- hexagonal HfN2Ta (space group P-6m2), in the HfWN2 lattice: PBE DOS within ~0.2 eV of E_F 0.465 states/eV per atom, average v_F 3.766 10⁵ m/s
- rhombohedral CoCuSi4 (space group R-3m), at a pressure of 4 GPa: PBEsol DOS within ~0.2 eV of E_F 0.266 states/eV per atom
- monoclinic ordered Pt2Ge0.5Si0.5 (space group C2/m): PBEsol DOS within ~0.2 eV of E_F 0.250 states/eV per atom
- CrTaN2 (space group P4/mmm): PBE DOS within ~0.2 eV of E_F 0.463 states/eV per atom, spin polarization near E_F 12.88 %, largest local magnetic moment (spin contribution) 2.263 μB
- Fe2Pt3PdNi2 (space group Pmm2): PBEsol DOS within ~0.2 eV of E_F 0.919 states/eV per atom, spin polarization near E_F -52.55 %, largest local magnetic moment (spin contribution) 3.096 μB
- Ta2WN3 (space group P-62m): LDA DOS within ~0.2 eV of E_F 0.490 states/eV per atom
- WCrCN (space group I-4m2), at 6 GPa: r2SCAN DOS within ~0.2 eV of E_F 0.476 states/eV per atom, spin polarization near E_F 14.33 %, largest local magnetic moment (spin contribution) 2.616 μB
- monoclinic BInNSb (space group Cm): rVV10 (remark: doubtful) DOS within ~0.2 eV of E_F 0.181 states/eV per atom
- monoclinic Ni3PdPt2Si2 (space group Pm): PBEsol DOS within ~0.2 eV of E_F 0.502 states/eV per atom
- trigonal Al3NiPt (space group P3m1): LDA DOS within ~0.2 eV of E_F 0.216 states/eV per atom
- cubic GeMn3 (space group Pm-3m): AM05 DOS within ~0.2 eV of E_F 1.155 states/eV per atom, average v_F 1.874 10⁵ m/s, spin polarization near E_F 65.29 %, largest local magnetic moment (spin contribution) 1.639 μB [experiment: GeMn3 (P63/mmc): ordered moment = 2.2 μB (for Mn, give or take 0.1, at 10 K, by polarised neutron diffraction, on a single crystal)]
- RhIrO4 (space group Cmmm), +1.6% uniaxial strain along [001], other dimensions held: PBEsol DOS within ~0.2 eV of E_F 0.518 states/eV per atom, tension-positive uniaxial stress 9.480 GPa
- orthorhombic HfSi4TaV2 (space group Pmmm): PBE DOS within ~0.2 eV of E_F 0.614 states/eV per atom
- orthorhombic AgAu2CuSn2 (space group Immm), +1.5% [001] uniaxial strain, lateral dimensions fixed: PBE DOS within ~0.2 eV of E_F 0.365 states/eV per atom
- orthorhombic PdSi3Ti2V2 (space group Pmmm), in the Ti2V2Si3Ge lattice: PBE DOS within ~0.2 eV of E_F 0.691 states/eV per atom
- monoclinic S2Se2Te2Ti3 (space group C2/m), in the Hf3S2Se2Te2 lattice: r2SCAN+rVV10 (remark: doubtful) DOS within ~0.2 eV of E_F 0.186 states/eV per atom
- orthorhombic S (space group Pbam): LDA DOS within ~0.2 eV of E_F 0.403 states/eV per atom, average v_F 8.596 10⁵ m/s, relative total energy (P3221 phase taken as zero) 179.3 meV/atom
- D022 Al3V: r2SCAN+rVV10 (remark: doubtful) DOS within ~0.2 eV of E_F 0.163 states/eV per atom
- trigonal NNbTa (space group P3m1): revPBE DOS within ~0.2 eV of E_F 0.407 states/eV per atom, average v_F 6.160 10⁵ m/s
- Ru, (10-10)-plane biaxial strain: +0.75%: rSCAN DOS within ~0.2 eV of E_F 0.799 states/eV per atom, average v_F 6.588 10⁵ m/s
- tetragonal Fe2Ni3Pt3 (space group P4mm): PBE DOS within ~0.2 eV of E_F 0.837 states/eV per atom, spin polarization near E_F -53.53 %, largest local magnetic moment (spin contribution) 3.066 μB
- monoclinic AgW3 (space group P2/m), at a pressure of 7.5 GPa: WC DOS within ~0.2 eV of E_F 0.642 states/eV per atom
- hexagonal MoTaTe4 (space group P-6m2): LDA DOS within ~0.2 eV of E_F 0.562 states/eV per atom
- orthorhombic B6Cr2Y (space group Immm): r2SCAN DOS within ~0.2 eV of E_F 0.413 states/eV per atom
- tetragonal F2NbTe (space group P4/mmm), (001)-plane biaxial strain: +3.6%: PBEsol DOS within ~0.2 eV of E_F 0.643 states/eV per atom, average v_F 4.192 10⁵ m/s, strain energy E_s 36.39 meV/atom, mean in-plane stress (negative in compression) 6.874 GPa
- tetragonal C2HfTa (space group P4/mmm): RPBE DOS within ~0.2 eV of E_F 0.264 states/eV per atom, average v_F 8.083 10⁵ m/s
- rhombohedral Au2GaLi4Pb (space group R3m): PW91 DOS within ~0.2 eV of E_F 0.291 states/eV per atom
- Ga3SbBi2 (space group P3m1), on the lattice of In3SbBi2: LAK DOS within ~0.2 eV of E_F 0.087 states/eV per atom
- hexagonal B2Re, +2% [1-100] uniaxial strain, lateral dimensions fixed: LDA DOS within ~0.2 eV of E_F 0.214 states/eV per atom
- cubic CoNiSi (space group F-43m), in the PtNiSi lattice: WC DOS within ~0.2 eV of E_F 1.861 states/eV per atom, average v_F 1.717 10⁵ m/s, spin polarization near E_F -72.41 %, largest local magnetic moment (spin contribution) 1.684 μB
- HfWN2 (space group P3m1), on the lattice of TiWN2: PBE DOS within ~0.2 eV of E_F 0.219 states/eV per atom, average v_F 2.583 10⁵ m/s
- θ-TaN (space group P-6m2), +0.5% biaxial strain in the (0001) plane: PBEsol DOS within ~0.2 eV of E_F 0.036 states/eV per atom, strain energy E_s 1.298 meV/atom, mean in-plane stress (negative in compression) 4.064 GPa